crystal & symmetry & system & method & remark & result & measured \\
\hline
monoclinic InGaAl4As4P2 & Cm, monoclinic & - & DFT-r2SCAN & doubtful & electron band mass 0.34 m_0 & - \\
rhombohedral MoNi3Ag4 & R3m, rhombohedral & on the lattice of CoNi3Ag4 & DFT-PBEsol & - & net magnetization 0.10 Bohr magnetons per atom & - \\
cubic PdGa & Pm-3m, cubic & - & rev-vdW-DF2 & - & volume per atom 15.0 Å^3/atom & PdGa (P213): volume 14.68 Å³/atom (295 K, diffraction) \\
cubic Zn6InO8 & Fm-3m, cubic & - & DFT-PBEsol & doubtful: the average over energy may be far from the value at the Fermi level itself, and can even change the other way & density of states within about 0.4 eV of the Fermi energy 0.318 states/eV per atom & - \\
cubic Li4HF3 & Pm-3m, cubic & +0.75% uniaxial strain along [111] & DFT (LDA) & - & volume per atom 7.7 Å^3/atom & - \\
monoclinic TaMo3Se6Te2 & Cm, monoclinic & -2% uniaxial strain along [100] & HISS & - & calculated E_gap 0.00 eV & - \\
tetragonal Tl2MnSnTe4 & I-42m, tetragonal & - & BLYP & - & net magnetization 0.00 Bohr magnetons per atom & - \\
orthorhombic SrFeN2 & Cmce, orthorhombic & +0.75% biaxial strain in the (100) plane & DFT-r2SCAN & - & distance from iron to the furthest atom in its first coordination sphere 1.878 Å; lattice strain Δd/d0 of the (100) planes -0.535 % & - \\